W$_{2}$Fe$_{21}$C$_{6}$ (space group #225); PBE; volume per atom: 9.9 Å³/atom
Si2CGe (space group R3m); PET-OMAD-S (machine-learned potential); volume per atom: 15.0 Å³/atom
Li$_{2}$AgTl (space group #225); r²SCAN; volume per atom: 17.5 Å³/atom
ZrHf2Nb2N5 (space group Imm2); MACE-MPA-0 (machine-learned potential); volume per atom: 11.6 Å³/atom
Cs$_{2}$Zn$_{3}$N$_{2}$O (space group #191); LDA; volume per atom: 26.9 Å³/atom
elemental sulfur (space group #154); rev-vdW-DF2; volume per atom: 23.4 Å³/atom [observed: S (Fddd): volume 25.76 Å³/atom (298 K, diffraction)]
ZrVF$_{6}$ (space group #139); MACE-MPA-0 (machine-learned potential); volume per atom: 17.7 Å³/atom [observed: ZrVF6 (Fm-3m): volume 16.74 Å³/atom (diffraction)]
W$_{2}$MoSi$_{6}$ (space group #12), +1.2% uniaxial strain along [001]; SevenNet-l3i5 (machine-learned potential); volume per atom: 13.7 Å³/atom
Ge5SiN8 (space group Pm), +1.5% uniaxial strain along [010]; PET-OMAD-S (machine-learned potential); volume per atom: 12.1 Å³/atom
ZnN$_{2}$O$_{6}$ (space group #205), +3% uniaxial strain along [111]; PET-MAD-S 1.6+D3(BJ) (machine-learned potential); volume per atom: 11.6 Å³/atom
Na$_{2}$BaNCl (space group #123); PET-OMat-S (machine-learned potential); volume per atom: 24.9 Å³/atom
β-CuBr (space group P63mc); SevenNet-l3i5 (machine-learned potential); volume per atom: 23.1 Å³/atom [observed: volume 23.77 Å³/atom (diffraction)]